Benchmark for LuOI (P4/nmm)

### Volume
| source | value | notes |
|---|---|---|
| experiment | 22.80 Å³/atom | 293 K, diffraction |
| MACE-MPA-0+D3(BJ) (machine-learned potential) | 21.87 Å³/atom | calculated |
| PET-OMat-S+D3(BJ) (machine-learned potential) | 21.9 Å³/atom | calculated |
| GGA-PBE | 25.94 Å³/atom | calculated |
| vdW-DF3-opt2 | 22.54 Å³/atom | calculated |
| LDA+U | 21.35 Å³/atom | calculated |
| rev-vdW-DF2 | 22.73 Å³/atom | calculated |
| BEEF-vdW | 24.96 Å³/atom | calculated |
| HSE06 | 24.92 Å³/atom | calculated |
| optB86b-vdW | 22.68 Å³/atom | calculated |
| HSE06+D3 | 21.69 Å³/atom | calculated |
| rVV10 | 23.21 Å³/atom | calculated |
| r²SCAN | 23.59 Å³/atom | calculated |
| r2SCAN+D3 | 22.64 Å³/atom | calculated |
| PBE+D3(BJ) | 22.1 Å³/atom | calculated |

### Lattice constant a
| source | value | notes |
|---|---|---|
| experiment | 3.858 Å | - |
| r2SCAN+D3(BJ) | 3.855 Å | calculated |
| PBE+D3(BJ) | 3.855 Å | calculated |
| rVV10 | 3.89 Å | calculated |

### Lattice constant c
| source | value | notes |
|---|---|---|
| experiment | 9.189 Å | - |
| experiment | 9.179 Å | - |
| rVV10 | 9.201 Å | calculated |
| PBE+D3(BJ) | 9.076 Å | calculated |
| r2SCAN+D3(BJ) | 9.147 Å | calculated |